## c-titanium disulfide
MN15 results
calculated band gap Eg: 1.68 eV
measured: TiS2 (CdI2 type, P-3m1): band gap 0.3 eV (single crystal)

## SrPbHf2O6 (space group Pmma), Pmma ordered phase, 67% dissimilar pairs
r²SCAN results
calculated band gap Eg: 3.90 eV

## GeI3 (space group R-3), pressurized to 2 GPa
PBE0 results
calculated band gap Eg: 3.21 eV

## CoTeBr (space group P3m1)
vdW-DF2 results
calculated band gap Eg: 0.65 eV

## Pb2Cd2SnSe5 (space group P-1), pressurized to 2 GPa
HSE06 results
calculated band gap Eg: 0.80 eV

## C4H7I2NTe2 (space group Cc), uniaxial strain ∥ [001]: +2.4%
HSE06 results
calculated band gap Eg: 2.76 eV

## MnFe3Co (space group I4mm), using the MnFe3Pt cell parameters
PBEsol+DMFT results
calculated band gap Eg: 0.00 eV

## Mg4CuGa (space group I422), (110) in-plane biaxial strain of +2.4%
N12-SX results
calculated band gap Eg: 0.00 eV

## Co2Sn3 (space group R-3c)
PBEsol results
calculated band gap Eg: 0.00 eV

## ordered MoS0.5Se1.5 (space group Cm)
r²SCAN results
calculated band gap Eg: 0.00 eV

## FeIr3 (space group Pm-3m), +1.6% [001] uniaxial strain, lateral dimensions fixed
PBEsol+DMFT results
calculated band gap Eg: 0.00 eV

## Ti4Mo (space group R-3m)
HSE06 results
calculated band gap Eg: 0.00 eV

## Ag2FeCuSb2O8 (space group P-4)
OFR2 results
calculated band gap Eg: 0.00 eV

## Hg2Al3 (space group P-3m1)
sX-LDA results
calculated band gap Eg: 0.00 eV

## Na2LiSbS4 (space group I-4)
r2SCANh results
calculated band gap Eg: 3.23 eV

## Ba3VN3 (space group Cmcm), using the Sr3VN3 cell parameters
r²SCAN results
calculated band gap Eg: 0.00 eV

## ilmenite cadmium titanate (space group R-3)
sX-LDA results
calculated band gap Eg: 4.66 eV
measured: CdTiO3 (R-3): band gap 4.0 eV (film, 151.04 nm, UV-Vis transmission)

## Nb6GaPb (space group Pm-3)
PBEsol results
calculated band gap Eg: 0.00 eV

## Sr3MoO6 (space group C2/m)
evGW0@r2SCAN results
calculated band gap Eg: 4.22 eV

## Ca2LiGa3Al4 (space group P-4m2)
HSE12s results
calculated band gap Eg: 0.00 eV

## ordered Mg0.875Zn0.125 (space group P-6m2), uniaxial strain ∥ [1-100]: -1%
BEEF-vdW results
calculated band gap Eg: 0.00 eV

## C2Cl4N3P (space group Cmcm), (001) in-plane biaxial strain of +0.5%
M06-2X results
calculated band gap Eg: 7.58 eV

## SOF2 (space group P21/c), at 1 GPa
DD-PBE0 results
calculated band gap Eg: 9.39 eV

## Ti3TaTl2C2 (space group P3m1), at 4.5 GPa
HSE06 results
calculated band gap Eg: 0.00 eV